Simulation summary

When D022 Pd3V is calculated with PBEsol, the lattice constant a is 3.819 Å, the lattice parameter c is 7.714 Å, the calculated density is 10.93 g/cm3, the average nearest-neighbor distance is 2.700 Å and the shortest interatomic distance is 2.700 Å. When it is measured, a = 3.847, c = 7.753 Å (D022).

When the point defect C_N (site 3 of 4) in Ge2SiN4 (P21/m, no. 11) (1/16 substitution) is calculated with PBE, the lattice constant a is 7.986 Å, the b-axis length is 3.062 Å, the lattice parameter c is 7.977 Å, the mean distance between the dopant and its 3 nearest neighbours is 1.864 Å and the volume change per atom is 1.145 %.

We ran PBEsol on NbP (I41md, no. 109) (with +1% equibiaxial strain applied parallel to (001)) and found that its lattice constant a is 3.354 Å and its lattice parameter c is 11.20 Å. As measured, unstrained NbP (NbP type, room-temperature phase, I41md) has a = 3.325, c = 11.38 Å.

When perovskite YTiO3 (Pnma) is calculated with LDA, the lattice constant a is 5.595 Å, the b-axis length is 7.507 Å, the lattice parameter c is 5.204 Å, the calculated density is 5.614 g/cm3, the average nearest-neighbor distance is 2.034 Å and the shortest interatomic distance is 1.972 Å. As measured, it has a = 5.689, b = 7.609, c = 5.335 Å (293 K, diffraction, on the paper's own axes).

When TaHfC2 (Cm, no. 8) is calculated with r²SCAN, the lattice constant a is 16.69 Å, the b-axis length is 3.212 Å, the lattice parameter c is 5.565 Å and the β angle of the conventional unit cell is 109.4 deg.

We ran r²SCAN on Sn substituting for Ti in VTiCN (R3m) (14.3% Sn) and found that its lattice constant a is 2.989 Å, its lattice parameter c is 14.77 Å, its mean distance between the dopant and its 6 nearest neighbours is 2.178 Å and its volume change per atom is 2.499 %.

We ran PBEsol on zinc-blende GaAs and found that its lattice constant a is 5.660 Å, its calculated density is 5.298 g/cm3, its average nearest-neighbor distance is 2.451 Å and its mean bond length at the Ga site for 4-fold coordination is 2.451 Å. In experiments on it, a = 5.65 Å (300 K) and the density is 5.34 g/cm³ (single crystal).

When Nb2AsP (Imm2) is calculated with PBE, the lattice constant a is 3.385 Å, the b-axis length is 3.434 Å, the lattice parameter c is 11.61 Å, the calculated density is 7.180 g/cm3, the average nearest-neighbor distance is 2.566 Å and the shortest interatomic distance is 2.538 Å.

When the point defect I_Te (site 3 of 7) in GeSc2Sb2Te7 (P3m1, no. 156) (1/21 substitution) is calculated with rVV10, the lattice constant a is 4.271 Å, the lattice parameter c is 24.20 Å, the mean distance between the dopant and its 3 nearest neighbours is 3.062 Å and the volume change per atom is 0.865 %.

When the point defect P_C (site 1 of 6) in TaSiC2 (P3m1, no. 156) (1/24 substitution) is calculated with r²SCAN, the lattice constant a is 3.238 Å, the lattice parameter c is 16.45 Å, the mean distance between the dopant and its 4 nearest neighbours is 2.190 Å and the volume change per atom is 2.063 %.

When chalcopyrite AlGaP2 is calculated with PBEsol, the lattice constant a is 5.455 Å, the lattice parameter c is 10.91 Å, the calculated density is 3.245 g/cm3, the average nearest-neighbor distance is 2.361 Å and the shortest interatomic distance is 2.359 Å.

When Zn substituting for Ni in L12 Ni3Fe (Pm-3m) (1 in 24) is calculated with PBE, the lattice constant a is 3.551 Å, the mean distance between the dopant and its 12 nearest neighbours is 2.538 Å and the volume change per atom is 0.803 %.

We ran r²SCAN on the point defect P_S in O3-type CrNaS2 (7.14% P doping) and found that its lattice constant a is 3.592 Å, its lattice parameter c is 19.16 Å, its mean distance between the dopant and its 3 nearest neighbours is 2.359 Å and its volume change per atom is 0.347 %.

We ran PBE+D3(BJ) on ReWSe4 (Cm, no. 8) and found that its lattice constant a is 13.01 Å, its b-axis length is 3.234 Å, its lattice parameter c is 5.687 Å, its calculated density is 9.638 g/cm3, its average nearest-neighbor distance is 2.514 Å and its β angle of the conventional unit cell is 98.87 deg.

We ran PBE on a (100) slab of BiIn (~12 Å thick) and found that its lattice constant a is 4.961 Å, its b-axis length is 5.087 Å, its average nearest-neighbor distance is 3.226 Å and its geometric thickness (center to center of the outermost atoms) is 9.946 Å.

We ran r²SCAN on NiFe2MnB2 (Fmm2, no. 42) and found that its lattice constant a is 4.233 Å, its b-axis length is 7.225 Å and its lattice parameter c is 7.228 Å.